Computed values

r2SCAN meta-GGA gives magnesium cadmium mercury sulfide (Mg$_{3}$Cd$_{2}$HgS$_{6}$) in P3m1 a hole mass (harmonic mean over directions) of 0.510 m_e.

r2SCAN meta-GGA gives silver manganese oxide (AgMnO$_{2}$) in C2/m (-2% equibiaxial strain in (100)) (remark: not the ground state; without LO-TO splitting) a highest zone-center phonon of 643 cm-1.

HSE06 hybrid DFT predicts that BaZnGa$_{2}$Al intermetallic in I$\bar{4}$m2 (-1% uniaxial deformation along [001]) has a theoretical band gap of 0.0 eV.

rev-vdW-DF2 gives Rb2CaZnF6 in Fm-3m (on the lattice of Rb2CaCdF6) a theoretical band gap of 5.1 eV.

HISS predicts that Sc$_{2}$GeTe in P6$_{3}$/mmc has a density of states within about 0.2 eV of the Fermi level of 0.084 states/eV per atom.

r2SCAN meta-GGA gives strontium telluride in P6$_{3}$/mmc (+2.4% uniaxial deformation along [11$\bar{2}$0]) a volume of 39 Å³/atom.

BEEF-vdW predicts that TaGa intermetallic in Cmcm has a density of states within about 0.2 eV of the Fermi level of 0.234 states/eV per atom and a mean Fermi velocity of 5.033 10⁵ m/s.

AM05 gives silicon carbide in P3m1 (-1.5% uniaxial deformation along [11$\bar{2}$0]) a volume of 10 Å³/atom. In experiments on unstrained SiC (24-layer polytype, R3m), the volume is 10.37 Å³/atom (diffraction).

DFT (PBEsol) gives tin hafnium oxide (SnHfO$_{3}$) in R3m an elastic Debye temperature of 366.4 K.

vdW-DF-C09 predicts that Zn$_{2}$CdSTe$_{2}$ in I$\bar{4}$m2 (-3% uniaxial deformation along [001]) (remark: without LO-TO splitting) has a highest zone-center phonon of 271 cm-1.

MACE-MPA-0 (machine-learned potential) gives BaIn$_{2}$ intermetallic in Imma (+0.75% equibiaxial strain in (001)) a lowest optical phonon at the zone centre (negative if imaginary) of 50.68 cm⁻¹.

DFT-LDA gives ScSn2NbO6 in Amm2 a hole mass (harmonic mean over directions) of 0.526 m_e.

r2SCANh gives Na$_{2}$FrAsS$_{4}$ in I$\bar{4}$2m (+2.25% equibiaxial strain in (100)) a theoretical band gap of 3.2 eV.

DFT (PBEsol) predicts that beryllium lead zinc sulfide (BePbZn$_{2}$S$_{4}$) in I$\bar{4}$2m has a static dielectric constant of 13.

DFT-LDA gives ordered Sc$_{0.6}$In$_{0.4}$N in I4/mmm a lowest optical phonon at the zone centre (negative if imaginary) of 96.86 cm⁻¹.

r2SCAN meta-GGA gives Ge$_{5}$C$_{3}$ in R3m (remark: without LO-TO splitting) a highest zone-center phonon of 1004 cm-1.

HSE06 hybrid DFT predicts that rock-salt titanium carbide in Fm$\bar{3}$m (+1% uniaxial deformation along [111]) has a density of states within about 0.2 eV of the Fermi level of 0.098 states/eV per atom, an energy relative to the unstrained cell of 1.451 meV/atom and a uniaxial stress, positive in tension of 4.875 GPa.

r2SCAN meta-GGA gives ordered In$_{0.5}$Al$_{0.5}$P$_{0.75}$As$_{0.25}$ in P$\bar{4}$m2 a lowest optical phonon at the zone centre (negative if imaginary) of 54.07 cm⁻¹.

HSE06 hybrid DFT gives strontium ruthenium cadmium hydride (SrRuCdH$_{6}$) in Cm a theoretical smallest direct gap of 3.569 eV.

r2SCAN meta-GGA gives ordered Mg$_{0.2}$Cd$_{0.8}$S$_{0.4}$Se$_{0.6}$ in Imm2 (+3% biaxial strain in (001), no Poisson relaxation) a static dielectric constant of 10.

DFT (PBEsol) gives Hg4SnPb3S4 in P3m1 a bulk modulus of 30 GPa.

rev-vdW-DF2 predicts that SnPtS4 in P-3m1 has a formation energy of -0.5 eV/atom.

HSE06 hybrid DFT predicts that HfTiMoZn intermetallic in F$\bar{4}$3m has a lowest optical phonon at the zone centre (negative if imaginary) of 159.7 cm⁻¹.

DFT (PBEsol) predicts that magnesium germanium nitride in R$\bar{3}$m (+3% equibiaxial strain in (10$\bar{1}$0)) has a theoretical band gap of 1.9 eV. When MgGeN2 (Pna21) is measured, the band gap is 4.28 eV (film, optical transmittance).

rVV10 gives ZrTi2S3Se3 in P3m1 (on the lattice of ZrSn2S3Se3) a theoretical smallest direct gap of 0.171 eV.

PET-MAD-S 1.6 (machine-learned potential) predicts that CaAuCu$_{4}$ intermetallic in F$\bar{4}$3m has a bulk modulus of 87 GPa.

DFT (PBEsol) gives Sr3PbTe4 in P4/mmm a formation energy of -1.4 eV/atom.

r2SCAN meta-GGA gives SiGeO4 in I-4m2 a volume of 9 Å³/atom.

PET-OMat-S (machine-learned potential) gives ordered W$_{0.5}$Mo$_{0.5}$SiC$_{2}$ in P3m1 (under uniaxial strain of +2% in the [0001] direction, other dimensions fixed) a lowest optical phonon at the zone centre (negative if imaginary) of 56.13 cm⁻¹.

SevenNet-l3i5 (machine-learned potential) predicts that chromium indium boride (Cr$_{2}$InB$_{2}$) in Cmmm (+4.5% uniaxial deformation along [010]) (remark: without LO-TO splitting) has a highest zone-center phonon of 962 cm-1.

LDA (VWN) predicts that AuAg$_{2}$TeSe$_{3}$Br in Cm (remark: doubtful: the gap is so narrow that the bands may be crossed or inverted) has a theoretical band gap of 0.1 eV.

DFT (PBEsol) predicts that Sc2BAlN4 in P3m1 has a theoretical smallest direct gap of 2.819 eV.